DFT results

Task: estimate the DFT-r2SCAN result for an orthorhombic Al4 Ta1 Ti1(010) slab in No. 38 (film 3.9 angstroms in thickness).
Answer: work function 4.20 eV

Q: What does DFT-PBEsol give for a rock-salt HfN(001) slab in No. 225 (film 11.2 angstroms in thickness)?
A: The work function is 2.30 eV.
Experiment gives HfN (Fm-3m) a work function of 3.7 eV.

Q: What does DFT-PBE give for a CuAl2-type Ta2Ni(101) slab (film 9.4 angstroms in thickness)?
A: The work function is 3.73 eV.

Task: estimate the DFT-PBEsol result for a tetragonal C1 Hf2 N2 Zr1(001) slab in No. 139 (film 6.9 angstroms in thickness).
Answer: work function 2.45 eV

Task: estimate the DFT-r2SCAN result for an orthorhombic Ni1 Si1(001) slab in No. 59 (film 18.7 angstroms in thickness).
Answer: work function 4.63 eV
As measured, Ni1 Si1 (Pnma) has a work function of 4.82 eV.

Task: estimate the DFT (LDA) result for an orthorhombic ordered PtGe0.5Si0.5(100) slab in No. 51 (film 9.9 angstroms in thickness).
Answer: work function 4.95 eV

Q: What does DFT-PBE give for an orthorhombic Fe1 Sb2(010) slab in No. 58 (film 16.3 angstroms in thickness)?
A: The work function is 4.70 eV.

Task: estimate the DFT (LDA) result for a Cu3Ti-type Cu3Sn(100) slab (film 8.5 angstroms in thickness).
Answer: work function 4.89 eV

Task: estimate the DFT-PBEsol result for an orthorhombic PdSn(001) slab (film 9.4 angstroms in thickness).
Answer: work function 4.31 eV

Task: estimate the DFT-PBEsol result for a MoSi2-type Cr2Al(110) slab (film 4.1 angstroms in thickness) (remark: doubtful).
Answer: work function 4.86 eV

Q: What does BLYP give for Bi_Sn in a sheet of Se2 Sn1 (25% Bi doping)?
A: The work function is 5.69 eV.

Q: What does DFT (LDA) give for Te_As in a sheet of As1 Fe2 I1 (25% Te doping) (remark: doubtful)?
A: The work function is 5.22 eV.

Q: What does DFT-PBEsol give for the (0001) surface of Li3Ga2 in R-3m (18.4 Å film)?
A: The work function is 4.30 eV.

Task: estimate the DFT-PBEsol result for a thin film exposing the (110) face of B1 N1 (≈8 Å thick, B → Ga substitution at the outermost B sites).
Answer: work function 3.10 eV

Task: estimate the DFT-PBE result for Fe_Cr in a sheet of Cr1 Mn2 O6 (1-in-4 replacement).
Answer: work function 7.13 eV

Task: estimate the DFT-PBEsol result for a Bh CoPt(11-20) slab (film 9.4 angstroms in thickness).
Answer: work function 4.95 eV

Q: What does DFT-PBEsol give for a trigonal K2 Pt1 Si2(11-20) slab in No. 164 (film 8.6 angstroms in thickness)?
A: The work function is 3.54 eV.

Task: estimate the DFT-PBEsol result for the (101) surface of Ni2B in I4/mcm (4.8 Å film).
Answer: work function 5.07 eV

Q: What does DFT-PBEsol give for a NaCl-type LuBi(001) slab (film 12.3 angstroms in thickness)?
A: The work function is 4.13 eV.

Task: estimate the DFT-PBEsol result for a (001)-oriented surface of naquite (FeSi) (film 8.8 angstroms in thickness) (remark: doubtful).
Answer: work function 4.65 eV

Q: What does DFT-PBE give for the (001) surface of W2Re in Fmmm (13.3 Å film)?
A: The work function is 5.04 eV.

Q: What does DFT-PBEsol give for a C14 Mg2Y(10-10) slab in No. 194 (film 10.4 angstroms in thickness)?
A: The work function is 3.40 eV.

Task: estimate the DFT-PBE result for a delafossite PdCoO2(11-20) slab in No. 166 (film 7.0 angstroms in thickness).
Answer: work function 4.48 eV
Experimentally, PdCoO2 (R-3m) has a work function of 7.8 eV (single crystal, (0001) face, scanning tunnelling microscopy).

Q: What does DFT-PBEsol give for a (010)-oriented surface of costibite (CoSbS) (film 9.7 angstroms in thickness)?
A: The work function is 4.35 eV.